Calculated properties

We ran DFT (PBEsol) on the In(Sr) defect in SrO2 in Cmcm (substituted fraction x = 1/12) (remark: doubtful) and found that its calculated widest gap near the Fermi level is 0.771 eV.

We ran r²SCAN+rVV10 on the Cd(Al) defect in YAlO3 perovskite (substituted fraction x = 1/8) and found that its calculated widest gap near the Fermi level is 5.612 eV and its calculated gap between filled and empty levels is 0.088 eV.

When the Mn(Ag) defect (site 1 of 2) in BeAg2SiSe4 in I-4 (6.25% Mn substitution) is calculated with hybrid DFT (HSE06), the calculated widest gap near the Fermi level is 2.222 eV, the net spin moment of the cell is 5.999 μB and the largest spin moment on one atom is 4.482 μB.

We ran DFT (PBEsol) on Ca4N2BrI in R-3m and found that its calculated widest gap near the Fermi level is 2.194 eV and its calculated gap between filled and empty levels is 2.194 eV.

When the neutral V(Li) defect in RbLiCdS2 in C2/m (30 atoms/cell) is calculated with DFT (PBEsol), the calculated widest gap near the Fermi level is 1.926 eV and the calculated gap between filled and empty levels is 0.000 eV.

When the Zn(Si) defect (site 1 of 2) in coesite (SiO2) in C2/c (substituted fraction x = 1/8) is calculated with optPBE-vdW, the calculated widest gap near the Fermi level is 4.697 eV and the calculated gap between filled and empty levels is 0.000 eV. When undoped SiO2 (phase not stated) is measured, the band gap is 9.0 eV (300 K).

When Al substituting for Zn in CsZn4P2As in P4/mmm (1 in 16) is calculated with hybrid DFT (HSE06), the calculated widest gap near the Fermi level is 0.503 eV and the calculated gap between filled and empty levels is 0.000 eV.

When Ba2Lu2O5 in Ima2 is calculated with DFT-LDA, the calculated widest gap near the Fermi level is 2.189 eV and the calculated gap between filled and empty levels is 2.189 eV.

When an ultrathin sheet of CrSeBr is calculated with HISS, the calculated widest gap near the Fermi level is 1.773 eV, the calculated gap between filled and empty levels is 1.773 eV and the largest spin moment on one atom is 3.110 μB.

We ran hybrid DFT (HSE06) on the neutral V(Sr) defect (5-fold site) in SrSnO3 in C222_1 (40 atoms/cell) (remark: doubtful) and found that its calculated widest gap near the Fermi level is 2.297 eV. Experimentally, undoped SrSnO3 (Pnma) has a band gap of 4.0 eV (approximate value).

We ran hybrid DFT (HSE06) on the Lu(Sr) defect in SrCaZnP2 in Cmc2_1 (substituted fraction x = 1/6) and found that its calculated widest gap near the Fermi level is 1.405 eV and its calculated gap between filled and empty levels is 0.000 eV.

We ran LAK on the I(Se) defect in MgIn2Se4 in I-4 (substituted fraction x = 1/20) and found that its calculated widest gap near the Fermi level is 2.066 eV and its calculated gap between filled and empty levels is 0.000 eV.

We ran DFT-LDA on the neutral V(Zn) defect (site 4 of 7) in CdZn7S6Se2 in P3m1 (48 atoms/cell) (remark: doubtful: the moment doesn't fit the electron count, so bands are partly filled on this k-mesh) and found that its calculated widest gap near the Fermi level is 1.272 eV and its calculated gap between filled and empty levels is 0.000 eV.

We ran r²SCAN+D4 on the S(O) defect in Ca3SiO in Imma (substituted fraction x = 1/6) and found that its calculated widest gap near the Fermi level is 0.534 eV and its calculated gap between filled and empty levels is 0.534 eV. When undoped Ca3SiO (Imma) is measured, the band gap is 0.87 eV (powder, diffuse reflectance).

When double perovskite Ba2CdTeO6 is calculated with PBE0, the calculated widest gap near the Fermi level is 3.604 eV and the calculated gap between filled and empty levels is 3.604 eV. When Ba2CdTeO6 (I4/m) is measured, the band gap is 3.3 eV (powder, diffuse reflectance).

When a neutral Te interstitial in Ba2Bi2O2Te3 in C2/m (27-atom cell) is calculated with DFT-LDA, the calculated widest gap near the Fermi level is 0.456 eV and the calculated gap between filled and empty levels is 0.456 eV.